Simulation summary

Task: estimate the r²SCAN result for Sn₃In₃SrBa₂H₃ (space group R3).
Answer: theoretical min. direct gap 0.713 eV

Task: estimate the r²SCAN0 result for In2BN3 (space group P3m1).
Answer: theoretical min. direct gap 2.130 eV

Q: What does HSE give for PbLa₂ZnO₆ (space group R-3)?
A: The theoretical min. direct gap is 3.034 eV and the median ħω of optical transitions is 9.274 eV.

Experiment gives unstrained Sr2SnO4 (Cmce) an optical gap of 4.6 eV (roughly, at an unstated temperature, by optical absorption).
Task: estimate the HSE result for distrontium stannate (space group P4₂/ncm) (biaxially strained by +3.6% in the (001) plane).
Answer: theoretical min. direct gap 4.249 eV

Experiment gives MoSe2 (2H, P63/mmc) at ambient pressure a smallest direct gap of 1.69 eV (single crystal, 77 K, A exciton series limit, E perpendicular to c, exciton absorption series).
Task: estimate the GFN1-xTB (tight binding) result for molybdenum(IV) selenide (space group P-6m2) (4 GPa) (remark: doubtful: it relaxed to a cell whose proportions differ from the given one's by over 8%).
Answer: theoretical min. direct gap 1.338 eV

Q: What does HSE give for ordered HgS₀.₈Te₀.₂ (space group I-4)?
A: The theoretical min. direct gap is 0.235 eV.

Q: What does evGW@r²SCAN give for Ge₃PO₄F₃ (space group P1)?
A: The theoretical min. direct gap is 7.647 eV.

Task: estimate the DD-r²SCANH+SOC result for AuNCO (space group Cmcm).
Answer: theoretical min. direct gap 2.420 eV